rVV10 gives Hf$_2$Mo$_2$SSe$_5$Te$_2$ in Pm a D(E) averaged from about 0.4 eV below to about 0.4 eV above E$_F$ of 0.615 states/eV per atom and a formation energy referenced to the Pm phases of Mo$_4$SSe$_5$Te$_2$ and Hf$_4$SSe$_5$Te$_2$ of 67.90 meV per atom.
OFR2 gives alpha-Ca a mean atomic volume of 41.3 A^3/atom. In experiments on Ca (Fm-3m), the volume is 43.93 Å³/atom (298 K, diffraction).